Simulation summary

PBE predicts that MgCo2O4 (space group Pmmn) (remark: doubtful) has a hole effective mass (harmonic mean over directions) of 3.330 m₀.
PBEsol predicts that Be4 Hf1 Si4 Ti3 (space group #10) has a volume per atom of 12.8 Å^3/atom.
PET-OMat-S (machine-learned potential) predicts that Al1 In1 N5 Sc3 (space group #15) has an aggregate shear-wave velocity VS of 4.931 km/s and a ΘD (elastic) of 726.8 K.
HSE06@PBE gives As1 Li1 N4 Na1 P1 (space group #82) (under uniaxial strain of +0.75% in the [001] direction) a calculated smallest valence-to-conduction band gap at the same k-point of 5.938 eV.
PBEsol predicts that Cu2 Ga2 S3 Se1 (space group #7) has a ρ of 4.814 g/cm3, a mean nearest-neighbor separation of 2.289 Å, an a-axis lattice constant of 6.515 Å, a b of 7.575 Å, a c of 6.531 Å and a cell angle beta (conventional cell) of 109.0 °.
PBEsol predicts that H1 Li1 O6 V2 (space group #146) (under an applied pressure of 1.5 GPa) has an a-axis lattice constant of 4.655 Å, a c of 13.52 Å, a ρ of 4.042 g/cm3, a mean nearest-neighbor separation of 1.639 Å and an average V-site bond length (first coordination sphere) of 1.826 Å.
PBEsol predicts that Co1 Cu2 Ti1 (space group #99) has a volume per atom of 12.1 Å^3/atom.
B3LYP predicts that rutile titania ((001) biaxial strain, ε = +1.5%) has a calculated band gap of 3.65 eV. Measurements on unstrained TiO2 (rutile, P42/mnm) find a band gap of 3.05 eV (approximate).
r²SCAN gives Ni1 Ti2 (space group #225) a formation energy from the elements of 0.07 eV/atom. When Ni1 Ti2 (Fd-3m) is measured, the formation enthalpy is -0.2891 eV/atom (298 K).
rev-vdW-DF2 predicts that Ge2 O5 Zn1 Zr1 (space group #156) (remark: doubtful: the gap is so narrow that the bands may be inverted) has an average electron effective mass of 0.71 m₀.
PBEsol predicts that Mo4GaSe8 (space group F-43m) has a net magnetization of 0.07 μB per atom.
PBE+D3 gives As4 Ga3 In2 P1 (space group #160) (remark: doubtful: it includes the strain energy of another functional's geometry) a formation energy from the elements of -0.30 eV/atom.
MACE-MPA-0 (machine-learned potential) gives CaZnPt3O8 (space group R3m) a minimum optical phonon frequency ω_min at the Γ point (imaginary modes negative) of 97.34 cm-1.
PBEsol predicts that Ca2 Fe1 Mo1 Si2 (space group #115) (under an applied pressure of 6 GPa) has a volume per atom of 18.1 Å^3/atom.
r²SCAN+D3(BJ) gives Al2 As1 P1 (space group #156) ((0001) biaxial strain, ε = +1.2%) a volume per atom of 21.9 Å^3/atom.
PBE gives Al1 B3 P2 Sb2 (space group #38) a formation energy from the elements of 0.18 eV/atom.
WC gives reidite (zirconium orthosilicate) (space group #88) ((001) biaxial strain, ε = -0.5%) a calculated band gap of 4.07 eV. In experiments on unstrained ZrSiO4 (I41/amd), the band gap is 7.1 eV (estimate from synchrotron-excited luminescence spectra).
PBE gives Li₂GeO₃ (lithium metagermanate) (space group #36) ((010) biaxial strain, ε = +0.5%) (remark: without LO-TO splitting) an ω_max(Γ) of 762 cm-1.
PET-OMat-S (machine-learned potential) predicts that Ca1 Ga1 Li1 (space group #187) ((0001) biaxial strain, ε = -1.6%) has a volume per atom of 23.2 Å^3/atom.
GLLB-SC gives BeSe (beryllium selenide) (space group #136) a calculated smallest valence-to-conduction band gap at the same k-point of 5.105 eV. In experiments on BeSe (zincblende, F-43m), the smallest direct gap is 5.5 eV (direct gap at zone centre).
PBEsol predicts that antiperovskite Li₃OF has a volume per atom of 9.7 Å^3/atom.
HSE06 predicts that an atomically thin sheet of F1 I1 Pb1 (biaxial in-plane strain ε = -1.5%) has a calculated smallest valence-to-conduction band gap at the same k-point of 3.740 eV.
PBE+D3(BJ) predicts that S3 Se1 W2 (space group #25) (under uniaxial strain of -1% in the [001] direction) has a calculated smallest valence-to-conduction band gap at the same k-point of 1.216 eV.
PBEsol gives Mn5 Si3 (space group #193) ((0001) biaxial strain, ε = -1.5%) an a-axis lattice constant of 6.562 Å, a c of 4.576 Å, a ρ of 6.984 g/cm3, a mean nearest-neighbor separation of 2.266 Å, a smallest first-neighbour distance of silicon of 2.258 Å and a longest Si–X distance (X = first-shell neighbor) of 2.672 Å. Experiment gives unstrained Mn5 Si3 (Mn5 Si3 type, P63/mcm) a density of 6.024 g/cm³. Experiment gives unstrained Mn5 Si3 (P63/mcm) a = 6.913, c = 4.817 Å (300 K, time-of-flight neutron powder diffraction).